monazite LaPO4 was studied in DFT (PBEsol), where its static dielectric constant ε0 equals 12.7. In experiments on it, the static permittivity is 11.1 (ceramic, microwave frequency).

Within RPBE, cubic SrF2 (space group Fm-3m, no. 225) is found to have an average volume per atom of 17.7 A^3/atom. As measured, it has a volume of 15.54 Å³/atom (diffraction).

Within PBE0, NaCl-type LiI is found to have an incompressibility of 20 GPa. Measurements on LiI (Fm-3m) find a bulk modulus of 17.08 GPa (rock salt, single crystal, 295 K, isothermal, converted from adiabatic, ultrasonic pulse).

Within revTPSS, chalcopyrite CdGeAs2 (space group I-42d) is found to have an E_f of -0.04 eV atom⁻¹. Measurements on CdGeAs2 (I-42d) find a formation enthalpy of -64.8 kJ/mol.

orthorhombic Ca10Ge16B6O51 (space group Pba2, no. 32) was studied in MS2, where its calculated Eg (direct) equals 3.49 eV.

zinc-blende ZnSe (space group F-43m, no. 216) was studied in r²SCAN+D4, where its isotropic modulus of rigidity equals 30.2 GPa, its aggregate Young's modulus equals 78.7 GPa, its isotropic Poisson ratio ν equals 0.305, its stiffness matrix element C11 equals 91.8 GPa, its stiffness matrix element C12 equals 54.8 GPa and its stiffness matrix element C13 equals 54.8 GPa. In experiments on ZnSe (F-43m), the shear modulus is 29.1 GPa, the Young's modulus is 67.2 GPa (cubic), the Poisson's ratio is 0.28 (zinc blende), the C11 is 82.6 GPa (cubic) and the C12 is 48.8 GPa (cubic ZnS structure).

Within r²SCAN, Reuss's bound, as under hydrostatic pressure, α-BeH2 (space group Ibam) is found to have an incompressibility of 25 GPa.

cubic K2Cd(CN)4 (space group Fd-3m, no. 227) was studied in vdW-DF2, where its incompressibility equals 17 GPa.